BaHfN2 [P4/nmm]; r2SCAN+rVV10; magnetic moment 0.00 μB/atom
HfZr4O [C2/c]; r²SCAN; cell volume per atom 19.7 Å3/atom
A15 triniobium aluminide, (221) face; r2SCAN+rVV10; γ_surf 2.48 J m⁻²
Mn2FeSn [Imm2]; r²SCAN; magnetic moment 0.00 μB/atom [measured: Mn2FeSn (alloy, P63/mmc): saturation moment per atom 1.045 μB (5 K, neutron powder diffraction)]